Calculated properties

| formula | symmetry | system | expt. | functional | result |
|---|---|---|---|---|---|
| thionyl fluoride | No. 8 | - | - | r²SCAN+rVV10 | volumetric mass density 2.24 g/cc; formation energy ΔE_cp relative to the most competing phases 17 meV atom⁻¹; crystal binding energy relative to isolated atoms 3.56 eV/atom |
| lanthanum niobate | No. 13 | - | - | r²SCAN | net magnetic moment μ 0.00 μ_B/atom |
| TlIn3F6 | No. 123 | - | - | r²SCAN+rVV10, from the Fermi surface | mean plasma frequency 2.26 eV |
| copper(II) molybdate-III | No. 2 | - | volume = 11.13 Å³/atom (diffraction) | r²SCAN+U | mean atomic volume 11.2 Å³ per atom |
| CaV2O4 | P-1 | - | CaV2O4 (Pnma): volume = 10.54 Å³/atom (diffraction) | r²SCAN+U | mean atomic volume 12.1 Å³ per atom |
| TaC | P63/mmc | (10-11) surface | TaC (phase not stated): mean surface energy = 1.29 J/m² (1373 K) | r²SCAN | surface energy per unit area 2.48 J/m2 |
| W5PtC4 | P-6m2 | - | - | r²SCAN | mean atomic volume 11.5 Å³ per atom |
| cesium orthotitanate | No. 2 | - | - | HSE06 | calculated min. direct gap 3.95 eV; calculated energy gap including spin-orbit interaction 3.85 eV |
| In3O3F2 | No. 12 | - | - | HSE06 | mean atomic volume 16.9 Å³ per atom |
| HfSn(BO3)2 | No. 2 | - | - | HSE06 | calculated min. direct gap 5.07 eV; calculated energy gap including spin-orbit interaction 4.99 eV |
| TiW3P4 | No. 187 | - | - | r²SCAN | E_f -0.67 eV/atom |
| (312) Li2MgGa surface | No. 129 | - | - | r²SCAN | surface energy per unit area 0.89 J/m2 |
| LaSeS | P21/c | - | - | r²SCAN | mean atomic volume 24.6 Å³ per atom |
| Ba5Tl3 | P63/mcm | - | - | PBEsol | net magnetic moment μ 0.00 μ_B/atom |
| Cs4RbTl3Ni8Cr12O48 | No. 146 | temperature: 300 | - | Boltzmann equation in r²SCAN+U | mean relative phonon linewidth at 300 K (r2SCAN+U) 6.1 %; fraction of the lattice thermal conductivity from wave-like tunneling at 300 K in r2SCAN with a Hubbard U correction 82 % |
| Sc3ReC4 | No. 71 | - | - | r²SCAN | incompressibility 203 GPa |
| RbCu2TaTe4 | No. 40 | - | - | r²SCAN+rVV10 | volumetric mass density 6.08 g/cc; formation energy ΔE_cp relative to the most competing phases -5 meV atom⁻¹; crystal binding energy relative to isolated atoms 3.96 eV/atom |
| Lu5Co3 | P4/ncc | - | - | r²SCAN | mean atomic volume 20.5 Å³ per atom |
| Ba2Sr4Er3Nb3O18 | No. 12 | - | - | r²SCAN+rVV10 | volumetric mass density 6.61 g/cc; formation energy ΔE_cp relative to the most competing phases 15 meV atom⁻¹ |
| Be3BrCl5 | No. 33 | - | - | HSE06+D3 | mean atomic volume 22.4 Å³ per atom |
| BiAuO2 | No. 19 | - | - | r²SCAN | net magnetic moment μ 0.00 μ_B/atom |
| Sr2Nd4Y2Bi4O6Te | No. 139 | - | - | r²SCAN, from the optical spectrum | free-carrier plasma energy 4.40 eV |
| CaTe2 | No. 205 | temperature: 600, bands: hse06, doping: 21 | - | Boltzmann transport at a constant relaxation time (r²SCAN's bands fitted to HSE06's, with spin-orbit coupling) | thermopower at 600 K for hole doping of 10²¹ cm⁻³ within the constant scattering time approximation 170 μV K⁻¹; inertial (conductivity) effective mass at 10²¹ holes/cm³ and 600 K 5.08 m₀; N_v*K* (p = 10²¹ cm⁻³, T = 600 K) 0.6; power factor S²σ at optimal hole doping at 600 K for a relaxation time of 10 fs 16.6 μW/(cm K²); p-type PF_max (best axis, 600 K, τ = 10 fs) 16.6 μW/(cm K²); peak σS² along the most favourable axis relative to σS² along the least favourable axis at equal p-type doping (600 K) 1.0 |
| rhombohedral germanium monoselenide | - | temperature: 600, bands: hse06, carriers: holes, doping: 19 | - | AMSET without the carriers' screening of phonons (r²SCAN's bands fitted to HSE06's, with spin-orbit coupling) | inverse hole lifetime due to polar phonons in the impurity-free crystal at 600 K 56.2 per ps; AMSET-predicted Seebeck coefficient α at n_h = 10¹⁹ cm⁻³ and T = 600 K 405 μV K⁻¹ |
| Cd2Sn2SbP3 | C2 | - | - | strained cells' stresses (r²SCAN+rVV10) | longitudinal modulus used as AMSET input 97 GPa |
| GdCuO2 | No. 166 | - | - | HSE06 | mean atomic volume 16.1 Å³ per atom |
| boron trioxide | No. 44 | - | B2O3 (P3121): volume = 9.05 Å³/atom (diffraction) | HSE06 | mean atomic volume 7.4 Å³ per atom |
| Ti3RuRh2SiP2 | No. 38 | spin-orbit: if heavy | - | r²SCAN | Allen-Dynes logarithmic average frequency ω_ln (r2SCAN, any SOC correction included) 18.7 meV; London magnetic penetration depth of the defect-free crystal (r2SCAN plus any SOC correction) 126 nm; r2SCAN superconducting coherence length in the clean limit, including any spin-orbit correction 84 nm; superconducting gap variation across the Fermi surface (r2SCAN, SOC-corrected where applicable) 37 %; product λ⟨ω²⟩ of EPC constant and mean square phonon frequency in r2SCAN, with any SOC correction 277 meV² |
| GaAl2Bi2 | No. 82 | start: r²SCAN | - | G₀W₀@r²SCAN | G0W0 electron lifetime at 2 eV 16.1 fs; electron λ_inel (2 eV, G₀W₀) 7.0 nm; τ_h at 2 eV (G₀W₀) 2.8 fs; inelastic mean free path (IMFP) of 2 eV holes from G₀W₀ 1.1 nm; electron λ_inel (5 eV, G₀W₀) 1.5 nm |
| Cs2CdSnTe4 | No. 121 | - | - | r²SCAN+rVV10 | incompressibility 19 GPa |
| silver(I,III) oxide | No. 15 | - | - | PBEsol | modulus of rigidity 21 GPa; elastic modulus (E) 57 GPa |
| ordered Sn0.5Ge0.5Te | No. 11 | - | - | r²SCAN+rVV10 | incompressibility 25 GPa |